Computed values

AlBN$_{2}$ in P3m1, trigonal, -0.75% equibiaxial strain in (0001) | PBE0 | calculated minimum direct band gap: 7.420 eV
HfPt$_{2}$S$_{6}$ (hafnium platinum sulfide) in P$\bar{3}$1m, trigonal | evGW0@r2SCAN | calculated minimum direct band gap: 2.323 eV
Na$_{4}$UO$_{5}$ (sodium uranium oxide) in I4/m, tetragonal, +2.25% axial strain along [001] at fixed cross-section | PBEsol+SOC | calculated minimum direct band gap: 1.904 eV
B-Ta$_{2}$O$_{5}$ in C2/c, monoclinic, +0.5% equibiaxial strain in (001) | evGW0@r2SCAN | calculated minimum direct band gap: 5.122 eV; vs lab value: unstrained Ta2O5 (Amm2): band gap 4.0 eV (powder, diffuse reflectance)